Computed values

Compound, Space group, Case, measured, Method, Mean atomic volume [Å^3/atom]
TaW3Se5Te3, P3m1, -, -, DFT (LDA), 22
AgCoNi2, No. 44, -, -, DFT-PBEsol, 12
LiTaO3, Pnma, at 3 GPa, LiTaO3 (R3c) at ambient pressure: volume 10.56 Å³/atom (diffraction), DFT-HSE06, 10
C18H16N4O2, No. 2, pressure: 2 GPa, "C18H16N4O2 (P-1) at ambient pressure: volume 9.43 Å³/atom (293 K, diffraction)", HSE06+D3(BJ), 8
Mn4N3, No. 139, -, -, SevenNet-l3i5 (machine-learned potential), 10
Sr4BaO5, No. 87, -, -, DFT-PBEsol, 18
LuCu2O4, No. 88, uniaxial strain ∥ [001]: -2%, -, SevenNet-l3i5 (machine-learned potential), 11
PdPt5, No. 12, -, -, DFT-PBEsol, 15